Formula & Symmetry & System & Functional & Remark & Result & experimental value \\
\hline
ordered W$_{0.5}$Mo$_{0.5}$N & Imm2, #44 & +1% axial strain along [100] at fixed cross-section & SevenNet-l3i5 (machine-learned potential) & - & E$_{strain}$ 1.524 meV per atom; longitudinal stress in uniaxial tension (+) or compression (−) 4.701 GPa & - \\
Ga$_{2}$AlAs$_{3}$ & P3m1, #156 & - & PET-OMAD-S (machine-learned potential) & - & lowest Γ-point phonon frequency excluding acoustic modes (imaginary reported as negative) 52.66 cm⁻¹ & - \\
Y$_{4}$AgHg$_{2}$Ga & R$\bar{3}$m, #166 & - & r2SCAN+SOC & doubtful: it includes the strain energy of another functional's geometry & ΔH$_{f}$ -0.60 eV atom⁻¹ & - \\
ordered PbTe$_{0.5}$S$_{0.5}$ & P$\bar{4}$m2, #115 & - & DFT (PBE) & doubtful: the gap is so narrow that the bands may be inverted & hole effective mass (harmonic mean over directions) 0.570 m0 & - \\
InS & C2/m, #12 & - & DFT-LDA & - & theoretical energy gap 0.63 eV & InS (orthorhombic, Pnnm): band gap 2.07 eV (4.2 K) \\
alpha-SnTe & - & - & PET-OMAD-S (machine-learned potential) & - & V/N 31.0 Å³/atom & SnTe (Fm-3m): volume 31.11 Å³/atom (diffraction) \\
Mg2Pb & Fm-3m & +1.5% uniaxial strain along [001] & DFT (PBEsol) & - & V/N 26.7 Å³/atom & unstrained Mg2Pb (Fm-3m): volume 26.38 Å³/atom (293 K, diffraction) \\
WTe2 & - & sheet & DFT (PBEsol) & - & electron affinity χ 2.96 eV & - \\
Mo$_{2}$WO$_{9}$ & P$\bar{3}$m1, #164 & - & HSE06 hybrid DFT & - & theoretical smallest direct gap 1.284 eV & - \\
GaTe & - & sheet & r2SCAN meta-GGA & - & electron affinity χ 3.70 eV & - \\
anti-Ruddlesden-Popper Ca$_{4}$Sb$_{2}$O & I4/mmm, #139 & ε$_{biax}$ = -2% in the (001) plane & DFT (PBEsol) & - & lattice strain Δd/d$_{0}$ of the (001) planes 1.228 % & - \\
SiGa & I-4m2 & - & PET-OMAD-S (machine-learned potential) & - & V/N 16.6 Å³/atom & - \\
HfVSi$_{4}$ & Amm2, #38 & fixed HfTiSi$_{4}$ cell & DFT (PBE) & - & mean density of states in a window of roughly ±0.2 eV centred on E$_{F}$ 0.636 states/eV per atom & - \\
AuAlO$_{2}$ & R$\bar{3}$m, #166 & initially R$\bar{3}$m & DFT (PBEsol) & - & lattice constant a 2.898 Å; c 18.26 Å; mass per unit volume 9.601 g/cm^3; mean NN distance 1.966 Å; minimum Au–neighbor distance d$_{min}$ 2.098 Å & - \\
Si$_{4}$Ge$_{5}$C & R3m, #160 & - & GFN1-xTB (tight binding) & - & bulk modulus K 94 GPa & - \\
AuAg$_{3}$ & Pm$\bar{3}$m, #221 & fixed AuZn$_{3}$ cell & LAK & - & mean density of states in a window of roughly ±0.2 eV centred on E$_{F}$ 0.256 states/eV per atom & - \\
SnSi4Ge5 & R3m & +1% biaxial strain in the (0001) plane & MACE-MPA-0 (machine-learned potential) & - & E$_{strain}$ 1.891 meV per atom; average in-plane normal stress (+ tensile, − compressive) 1.291 GPa & - \\
ReMo$_{3}$S$_{5}$Te$_{3}$ & P3m1, #156 & - & rev-vdW-DF2 & - & mass per unit volume 7.025 g/cm^3; mean NN distance 2.525 Å; lattice constant a 3.268 Å; c 26.00 Å; mean distance d$_{avg}$ of the 6 nearest atoms from the Re site 2.721 Å & - \\
ordered Ba$_{0.5}$Ca$_{0.5}$Al$_{3.5}$Ga$_{0.5}$ & P2, #3 & ε$_{biax}$ = +2% in the (010) plane & DFT (PBE) & doubtful & mean density of states in a window of roughly ±0.2 eV centred on E$_{F}$ 0.276 states/eV per atom & - \\
Sb$_{2}$STe$_{2}$ & - & isolated sheet, biaxially strained in plane by +2.25% & SevenNet-l3i5 (machine-learned potential) & - & lowest Γ-point phonon frequency excluding acoustic modes (imaginary reported as negative) 11.12 cm⁻¹ & - \\
SnSi$_{2}$Ge$_{3}$ & P3m1, #156 & ε$_{biax}$ = +0.5% in the (0001) plane & r2SCAN meta-GGA & - & lattice constant a 4.073 Å; c 9.955 Å; mass per unit volume 4.561 g/cm^3; mean NN distance 2.436 Å; distance from silicon to the closest atom in its first coordination shell 2.384 Å; largest Si–ligand distance in the first coordination shell 2.469 Å & - \\
WRe$_{2}$S$_{3}$Se$_{3}$ & - & isolated sheet & HSE06@PBE & doubtful & E$_{vac}$ − E$_{VBM}$ 4.82 eV & - \\
3R-CuAlO$_{2}$ & - & +1.6% equibiaxial strain in (0001), other strain components zero & DFT (PBEsol) & - & theoretical smallest direct gap 2.613 eV & - \\
RuCo$_{4}$Cu & C2/m, #12 & under uniaxial strain of +1.2% in the [100] direction & DFT (PBE) & - & mean density of states in a window of roughly ±0.2 eV centred on E$_{F}$ 1.280 states/eV per atom; spin polarization P close to the Fermi level -34.87 %; max. atomic spin moment m$_{s}$ 1.550 μB; E$_{strain}$ 1.490 meV per atom; longitudinal stress in uniaxial tension (+) or compression (−) 3.384 GPa & - \\
Zr$_{4}$Ti$_{2}$NbN$_{7}$ & R$\bar{3}$m, #166 & ε$_{biax}$ = +0.5% in the (0001) plane & DFT (PBE) & - & lattice constant a 3.183 Å; c 54.01 Å; mass per unit volume 6.848 g/cm^3; mean NN distance 2.231 Å; distance from niobium to the closest atom in its first coordination shell 2.227 Å; largest Nb–ligand distance in the first coordination shell 2.227 Å & - \\
ZnSiCl6 & R-3 & - & DFT (PBE) & without LO-TO splitting & highest Γ-point phonon frequency 351 cm⁻¹ & - \\
ordered Na$_{0.5}$Li$_{0.5}$S & P6$_{3}$/mmc, #194 & - & HSE06@PBE & - & theoretical smallest direct gap 1.983 eV & - \\
In$_{2}$AlN$_{3}$ & Cmc2$_{1}$, #36 & ε$_{biax}$ = -0.8% in the (100) plane & PW91 & - & V/N 13.8 Å³/atom & - \\
CoNiAl$_{2}$ & P2$_{1}$, #4 & under uniaxial strain of -2% in the [100] direction & r2SCAN meta-GGA & - & V/N 11.8 Å³/atom & - \\
HgNa$_2$GeO$_4$ & Pmm2, no. 25 & under 3 GPa pressure & DFT (PBEsol) & - & lattice constant a 2.946 Å; b 4.266 Å; c 7.397 Å; mass per unit volume 6.846 g/cm^3; mean NN distance 2.081 Å; distance from sodium to the closest atom in its first coordination shell 2.147 Å & - \\
hexagonal Nb$_3$Mn$_3$YGe$_6$ & P6mm & +1.6% biaxial strain parallel to (0001), zero out-of-plane strain & DFT (PBEsol) & - & mean NN distance 2.581 Å; distance from niobium to the closest atom in its first coordination shell 2.734 Å; largest Nb–ligand distance in the first coordination shell 2.833 Å & - \\
hexagonal WSi$_{2}$ & - & ε$_{biax}$ = -1% in the (11$\bar{2}$0) plane & WC & - & theoretical energy gap 0.00 eV & WSi2 (hexagonal, P6222): band gap 0.4 eV (film, from temperature dependence of resistivity, resistivity versus temperature) \\